First-principles data

RbLaW2O8 [C2/m] | DD-r²SCANH with spin-orbit coupling | computed band gap 6.26 eV
CdIn2GeP4 [I-42m] | HSE06+D3 | computed band gap 1.77 eV
PbHo2Te4 [P2/m] | HSE (remark: 4f levels left out) | computed band gap 1.74 eV
NaLuO2 [R-3m] | r²SCAN+rVV10 | computed band gap 4.43 eV
ScTaN2 [R-3m] | r²SCAN | computed band gap 0.00 eV
BiZrO4 [P-1] | r²SCAN | computed band gap 1.47 eV
AgGa32SiBi16P15 [P2], no spin | r²SCAN+rVV10 | computed band gap 0.14 eV
In2Sn2O7 [Fd-3m] | HSE | computed band gap 2.04 eV
Ba24Mn7NbO40 [I-4m2] | r²SCAN+U | computed band gap 0.00 eV
Na3OBr antiperovskite | HSE | computed band gap 3.40 eV
CdSbP [Pna21] | r²SCAN+rVV10 | computed band gap 0.70 eV
ordered BaHf0.5Ti0.5O3 [P4mm] | HSE | computed band gap 4.10 eV; vs measured: BaHf0.5Ti0.5O3 (alloy, amorphous): optical gap 4.6 eV (film, direct allowed transition fit, spectroscopic ellipsometry)
Al5Sb3Te3 [Pmm2] | r²SCANh | computed band gap 1.65 eV
ordered CuGa0.5Al0.5S2 [I-4] | an optimally tuned hybrid with spin-orbit coupling | computed band gap 2.89 eV
AuAlS2 [I-42d] | evGW0 | computed band gap 2.23 eV
K2Zn3S4 [Ibam] | r²SCAN+rVV10 | computed band gap 3.26 eV; vs measured: K2Zn3S4 (P2/c): band gap 3.7 eV (powder, diffuse reflectance)